First-principles data

Crystal  Space group  System  Method  Remark  Result  observed
aluminum antimonide  Cmc2_1  point defect Sb_i^×, Al-rich chemical potentials, 32 atoms per supercell, biaxial ε_∥ = +0.5% in (11-20)  SevenNet-l3i5 (machine-learned potential)  -  formation energy 2.45 eV  -
CSi4  C2/m  -  DFT-r2SCAN  -  density of states within about 0.4 eV of the Fermi level 0.070 states/eV per atom  -
lithium carbide LiC  Immm  (100)-oriented surface, film thickness 9.1 Å  optB88-vdW  doubtful: it includes the strain energy of another functional's geometry  surface energy 0.76 J/m2  -
β-Ga2Se3  Cc  (010) surface, 11.7 Å film  HSE06@PBE  -  ionization energy 5.92 eV  -
ZrTa4C5  Immm  -  DFT-PBE  -  lattice constant a 3.193 Å; lattice constant b 4.524 Å; lattice constant c 15.98 Å; density 12.59 g/cm³; mean distance to the nearest neighbour 2.242 Å; shortest distance between two atoms 2.233 Å  -
ordered W0.5Mo0.5S2  Pmma  sheet, 1 ML  DFT-PBE  -  ionization energy 5.81 eV  -
tin copper oxide SnCuO2  Cm  -  rVV10  -  lattice constant a 6.041 Å; lattice constant b 4.217 Å; lattice constant c 9.743 Å; density 5.763 g/cm³; mean distance to the nearest neighbour 1.978 Å; β of the conventional cell 95.83 °  -
PdAu intermetallic  Pm-3m  (110)-oriented surface, film thickness 9.1 Å  DFT-PBE  -  surface energy 1.13 J/m2  -
galena (lead sulfide)  Fm-3m  (001)-oriented surface, film thickness 11.8 Å  HSEsol  -  calculated band gap 1.70 eV  bulk PbS (Fm-3m): band gap 0.46 eV (powder, diffuse reflectance)
diniobium carbide  P-3m1  (10-10)-oriented surface, film thickness 8.1 Å  DFT-PBE  -  density of states within about 0.2 eV of the Fermi level 0.881 states/eV per atom  -
Zn2SnSiN4  Pc  -  PET-OMAD-S (machine-learned potential)  -  shear modulus (Hill average) 77.15 GPa; Young's modulus (Hill average) 200.4 GPa; highest zone-centre vibration of the computed cell 816.8 cm⁻¹  -
Ag3Al4 intermetallic  I4/mmm  point defect Cu_Ag (next to 12 Ag), substitution level 1/15  DFT-PBEsol  -  substitution energy 0.38 eV  -
Cd2SnO4  Pbam  neutral O vacancy (4-fold site), 28-atom cell, from the pure elements  DFT-PBEsol  -  formation energy 3.78 eV  -
Ni2SbTe2  P6_3/mmc  (11-20)-oriented surface, film thickness 3.9 Å  DFT-PBE  -  surface energy 0.49 J/m2  -
2H-aluminum phosphide  -  (10-10)-oriented surface, film thickness 6.7 Å  DFT-r2SCAN  -  surface energy 0.89 J/m2  -
Zn4Hg4S4Te3Se  P3m1  -  DFT-PBE  -  volume 27.4 Å³/atom  -